{"compound": "orthorhombic LiScZr2O6", "space_group": "Pmc2_1, orthorhombic", "method": "r²SCAN", "calculated band gap [eV]": 4.58}
{"compound": "trigonal Gd2YH4", "space_group": "P-3m1, trigonal", "method": "r²SCAN", "volume [Å³ per atom]": 15.7}
{"compound": "hexagonal (SF3)(AsF6)", "space_group": "P6_3, hexagonal", "method": "PBE+D3", "volume [Å³ per atom]": 16.1}
{"compound": "LiBe(CO3)F", "space_group": "P63", "method": "HSE", "calculated band gap [eV]": 8.10}
{"compound": "monoclinic SnI4", "space_group": "P2/c, monoclinic", "method": "r2SCAN+rVV10", "density [g/cm³]": 5.18, "cohesive energy [eV/atom]": 2.18, "expt.": "SnI4 (Pa-3): cohesive energy = 1.91 eV per atom (heats of formation); SnI4 (cubic, Pa-3): density = 4.473 g/cm³ (273 K)"}
{"compound": "SnPSe3", "space_group": "P21/c", "method": "GGA-PBE", "volume [Å³ per atom]": 27.2, "expt.": "volume = 25.23 Å³/atom (diffraction)"}
{"compound": "cubic Rb2CuGaBr6", "space_group": "Fm-3m, cubic", "method": "HSEsol", "volume [Å³ per atom]": 27.8}
{"compound": "monoclinic LiMn2O4", "space_group": "Pm, monoclinic", "method": "r2SCAN+U", "remark": "the magnetic order is undecided", "magnetic moment [μB per atom]": 1.00}
{"compound": "tetragonal Li7AsF4", "space_group": "I4/mmm, tetragonal", "method": "HSE", "volume [Å³ per atom]": 10.7}
{"compound": "rhombohedral CrTcF6", "space_group": "R-3, rhombohedral", "method": "r2SCAN+U", "volume [Å³ per atom]": 12.4}
{"compound": "cubic RuAt2", "space_group": "Fd-3m, cubic", "method": "HSE", "calculated band gap [eV]": 1.85}
{"compound": "triclinic MnMoO4F2", "space_group": "P1, triclinic", "method": "r2SCAN+U", "bulk modulus [GPa]": 53}